{"formula": "TiNb7N8", "sg": "P2/m", "xc": "PET-OMat-S (machine-learned potential)", "heat of formation [eV atom⁻¹]": -1.03}
{"formula": "ordered Mg₀.₅Zn₀.₅O", "sg": "Cm, No. 8", "case": "ε_biax = +1.5% in the (001) plane, all other strains zero", "xc": "PBEsol", "low-frequency dielectric constant": 8.0}
{"formula": "OsBC", "sg": "P6̄m2, No. 187", "xc": "LDA", "density of states within about 0.2 eV of the Fermi energy [states/eV per atom]": 0.623, "Fermi-surface average of v_F [10⁵ m/s]": 5.589}
{"formula": "K₂NaCl₃", "sg": "P3̄m1, No. 164", "case": "P3m1 ordering, 17% unlike pairs", "xc": "PBE", "crystallographic density D_x [g/cc]": 1.974, "average nearest-neighbor distance [angstrom]": 3.062, "unit cell dimension a [angstrom]": 4.339, "c-axis lattice parameter [angstrom]": 21.42}
{"formula": "AlF₃ (aluminum trifluoride)", "sg": "Pm3̄m, No. 221", "case": "relaxed from Pm-3m", "expt.": "AlF3 (R-3c): volume 10.92 Å³/atom (diffraction)", "xc": "r2SCAN", "atomic volume [Å³/atom]": 11.8}
{"formula": "RuCoNiSi₆", "sg": "Imm2, No. 44", "case": "P = 8 GPa", "xc": "PBEsol", "density of states within about 0.2 eV of the Fermi energy [states/eV per atom]": 0.316}
{"formula": "Sm", "sg": "P63/mmc", "xc": "r2SCAN", "lowest ω_opt(Γ) (< 0 if imaginary) [cm^-1]": 56.23}
{"formula": "PtNiGeSi", "sg": "Pm, No. 6", "case": "+1% isotropic strain within the (010) plane", "xc": "PBE", "unit cell dimension a [angstrom]": 5.489, "lattice parameter b [angstrom]": 3.532, "c-axis lattice parameter [angstrom]": 6.071, "crystallographic density D_x [g/cc]": 10.00, "average nearest-neighbor distance [angstrom]": 2.381, "min. Ni–1NN distance [angstrom]": 2.291}
{"formula": "B₂NP", "sg": "P6̄m2, No. 187", "xc": "r²SCAN+rVV10", "conduction-band effective mass [m_0]": 0.12}
{"formula": "Cd₅Pb₃Te₈", "sg": "Cm, No. 8", "case": "keeping the Cd₅Hg₃Te₈ lattice", "xc": "PBE+D3(BJ)", "conduction-band effective mass [m_0]": 0.34}
{"formula": "ordered Ge₀.₂₅Si₀.₇₅O₂", "sg": "Cmmm, No. 65", "xc": "TPSS", "atomic volume [Å³/atom]": 8.3}
{"formula": "ordered AlP₀.₅As₀.₅", "sg": "R3m, No. 160", "xc": "revPBE", "conduction-band effective mass [m_0]": 0.33}
{"formula": "Cd₅Ge₃H", "sg": "I4/mcm, No. 140", "xc": "r2SCAN", "remark": "doubtful: it includes the strain energy of another functional's geometry", "heat of formation [eV atom⁻¹]": 0.27}
{"formula": "NbVO₄", "sg": "Pmn2₁, No. 31", "xc": "PET-OMat-S (machine-learned potential)", "atomic volume [Å³/atom]": 11.8}
{"formula": "ZnCdTe2", "sg": "P-4m2", "case": "+2.4% biaxial strain in the (001) plane", "xc": "r2SCAN", "theoretical bandgap [eV]": 1.31}
{"formula": "InAlHf₂O₆", "sg": "P4/mmm, No. 123", "xc": "r2SCAN", "heat of formation [eV atom⁻¹]": -2.46}